{"formula": "Pd4Sn", "sg": "Fdd2", "case": "(100) surface, 4.8 Å film", "xc": "DFT (PBEsol)", "remark": "doubtful: the cells may differ in a second way, such as a distortion that only some of them made, so their differences needn't come from the stated change", "electronic density of states near the Fermi level (within about 0.2 eV) [states/eV per atom]": 0.724}
{"formula": "TiMo2", "case": "(110) surface slab, thickness of about 11 Å, with substitution of the outermost Ti by Nb", "xc": "optB88-vdW", "remark": "doubtful", "electronic density of states near the Fermi level (within about 0.2 eV) [states/eV per atom]": 0.823}
{"formula": "delafossite ScCuO2", "sg": "R-3m, no. 166", "xc": "LDA+U", "calculated largest energy gap near the Fermi level [eV]": 2.596, "calculated E_LUMO − E_HOMO [eV]": 2.596, "observed": "optical gap 3.88 eV (3-layer polytype, powder, UV-vis absorption spectra)"}
{"formula": "CdZn2S3(010) slab", "sg": "Cc, no. 9", "case": "t_film = 11.7 Å", "xc": "DFT (PBEsol)", "electron affinity (EA) [eV]": 4.01}
{"formula": "ErCo2Si2", "sg": "I4/mmm, no. 139", "xc": "DFT (PBEsol)", "ΔE_f [eV atom⁻¹]": -0.86}
{"formula": "Fe4Co(10-10) slab", "sg": "P-3m1, no. 164", "case": "t_film = 6.3 Å", "xc": "DFT (PBEsol)", "remark": "doubtful", "calculated E_g [eV]": 0.00}
{"formula": "Ca3Pt2Rh2Ge4", "sg": "Immm, no. 71", "case": "Vac_{Ca} (q = 0) center (12-fold site), 33-atom simulation cell", "xc": "HSE06 hybrid DFT", "electronic density of states near the Fermi level (within about 0.4 eV) [states/eV per atom]": 0.316}
{"formula": "Y2AuAg3", "sg": "P4mm", "case": "Ca substituting for Y (next to 6 Ag and 4 Au), 1 in 8", "xc": "r²SCAN+SOC", "remark": "doubtful: it includes the strain energy of another functional's geometry", "energy of substitution [eV]": 0.52}
{"formula": "BaLaNO", "sg": "Pca2_1, no. 29", "case": "N_{i} (q = 0) center, 32-atom simulation cell", "xc": "r²SCAN0", "calculated largest energy gap near the Fermi level [eV]": 2.371, "calculated E_LUMO − E_HOMO [eV]": 2.371, "total spin magnetic moment of the cell [μB]": 1, "max. atomic spin moment m_s [μB]": 0.278}
{"formula": "TaW2Mo", "sg": "Imm2", "xc": "EAM (force field)", "mean atomic volume [Å^3/atom]": 16.3}
{"formula": "tritin octafluoride (Sn3F8)", "sg": "P2_1/c, no. 14", "case": "As_{Sn} center (6-fold site), site fraction 1/12", "xc": "r2SCAN meta-GGA", "remark": "doubtful: differences from other cells or methods may come from unequal k-meshes, smearings or other settings", "max. atomic spin moment m_s [μB]": 0.213}
{"formula": "TiFeCoGa(110) slab", "sg": "F-43m, no. 216", "case": "t_film = 4.1 Å", "xc": "r2SCAN meta-GGA", "remark": "doubtful", "electronic density of states near the Fermi level (within about 0.2 eV) [states/eV per atom]": 0.766, "spin polarization near E_F [%]": -52.61, "max. atomic spin moment m_s [μB]": 2.357}
{"formula": "VNbO4", "sg": "Pmma, no. 51", "case": "neutral vanadium self-interstitial, 24-atom simulation cell", "xc": "r2SCAN meta-GGA", "electronic density of states near the Fermi level (within about 0.4 eV) [states/eV per atom]": 0.293, "spin polarization near E_F [%]": 49.84, "total spin magnetic moment of the cell [μB]": 11.81, "max. atomic spin moment m_s [μB]": 2.248}
{"formula": "Ba2YO3F", "sg": "P4/nmm", "case": "(100) surface, 4.3 Å film", "xc": "r²SCAN+D3(BJ)", "electron affinity (EA) [eV]": 0.79}
{"formula": "Hf6AuAs2", "sg": "P-62m", "case": "(10-10) surface, 12.8 Å film", "xc": "r2SCAN meta-GGA", "mean nearest-neighbor separation [angstrom]": 2.766, "geometric slab thickness excluding atomic radii [angstrom]": 11.24, "min. internuclear distance [angstrom]": 2.695}
{"formula": "BaMnAl3", "sg": "Pm-3m", "xc": "r2SCAN meta-GGA", "mean atomic volume [Å^3/atom]": 21.5}